With HSE06, we obtain for Mo2TiS2Se4 in P-3m1, trigonal (in the Hf2TiS2Se4 lattice) a calculated band gap of 0.00 eV. Calculations on Mo2WPt6Cu3 in Cmmm, orthorhombic (-2% isotropic strain within the (001) plane) with PET-OMat-S (machine-learned potential) yield an energy relative to the unstrained cell of 12.16 meV/atom and a mean in-plane stress, positive in tension of -6.819 GPa. Calculations on BaSn3S4 in Cmmm, orthorhombic (in the BaPb3S4 lattice) with PET-OMat-S (machine-learned potential) yield a bulk modulus of 41 GPa. Calculations on Co3AgCu4 in Pmm2, orthorhombic (in the Pt3AgCu4 lattice) with LDA yield a net magnetic moment of 0.59 μB per atom. With PBEsol, we obtain for PbZr5C3Ge3 in P3m1, trigonal a density of states within about 0.4 eV of the Fermi level of 0.539 states/eV per atom. With SOGGA, we obtain for MnFe14Si in Cmmm, orthorhombic (+2.25% axial strain along [100] at fixed cross-section) a density of states within about 0.4 eV of the Fermi level of 1.018 states/eV per atom, a spin polarisation near the Fermi level of 25.31 % and a largest spin moment on one atom of 2.302 μB. With r²SCAN+D3(BJ), we obtain for nitrogen in P21, monoclinic (under 2 GPa pressure) a calculated band gap of 7.10 eV. Experimentally, N2 (Pa-3) has an optical gap of 8.5 eV (film, 6 K, VUV absorption). Calculations on AgAlIBr3 in P1, triclinic with r²SCAN yield a mean electron effective mass of 0.37 electron masses. With PBEsol+DMFT, we obtain for YRuIr in Imma, orthorhombic (-3.6% isotropic strain within the (001) plane) a largest lasting moment of a d shell in the paramagnet of 0.153 μB, a largest instantaneous moment of a d shell of 1.548 μB and a mass enhancement of the quasiparticles of 1.111. Calculations on NbV4Co5 in P4/mmm with BEEF-vdW yield a density of states within about 0.2 eV of the Fermi level of 1.262 states/eV per atom. With PBEsol, we obtain for Ti3Co2NiSi3 in P3m1 a density of states within about 0.2 eV of the Fermi level of 0.690 states/eV per atom. With HSE12, we obtain for TiHf2VO8 in C222, orthorhombic a net magnetic moment of 0.08 μB per atom. With PBEsol, we obtain for Lu4AuCu2Ga in R-3m, rhombohedral a bulk modulus of 91 GPa. Calculations on Y3CuSnSe7 in P63, hexagonal (in the La3CuSnSe7 lattice) with r²SCAN yield a mean distance to the nearest neighbour of 2.577 Å and a mean distance from the Y site to its 9 nearest neighbours of 3.193 Å. Calculations on Cs2CrClBr5 in I4mm, tetragonal with PET-OMat-S (machine-learned potential) yield an elastic constant C44 of 4.91 GPa, a Poisson's ratio (Hill average) of 0.331, a longitudinal speed of sound in a polycrystal of 1.759 km/s, a transverse speed of sound in a polycrystal of 0.883 km/s and an elastic Debye temperature of 89.39 K. With MACE-MPA-0 (machine-learned potential), we obtain for Pb7SnS6Se2 in P2/m a shear modulus (Hill average) of 23.39 GPa, a Young's modulus (Hill average) of 60.44 GPa, a Poisson's ratio (Hill average) of 0.292, a longitudinal speed of sound in a polycrystal of 3.329 km/s, a transverse speed of sound in a polycrystal of 1.805 km/s and an elastic Debye temperature of 198.1 K. Calculations on V3Si5C8 in P3m1 with vdW-DF2 (remark: doubtful: the cells may be in different spin or electronic states, so their differences needn't come from the stated change) yield a spin polarisation near the Fermi level of 11.95 %. Calculations on CaCdPH in R-3m, rhombohedral with HSE06 yield a calculated band gap of 1.72 eV. Calculations on Co3Al4 in I4/mmm, tetragonal with rVV10 yield a net magnetic moment of 0.38 μB per atom. With mBEEF, we obtain for BaSrInSbO6 in F-43m, cubic a calculated band gap of 1.66 eV. With PBEsol, we obtain for V2GaS4 in I41/amd, tetragonal (uniaxial strain ε = -1% along [110]) a volume of 17.4 Å³ per atom. With vdW-DF-cx, we obtain for Cs3Ag2I in P4/mmm a calculated band gap of 0.46 eV. Calculations on CsCl-type TlBr in Pm-3m with MS0 yield a volume of 32.4 Å³ per atom. In experiments on TlBr (Pm-3m), the volume is 31.52 Å³/atom (diffraction). With MS1, we obtain for silver tricyanomethanide in Ima2, orthorhombic (remark: doubtful) a mean electron effective mass of 3.63 electron masses.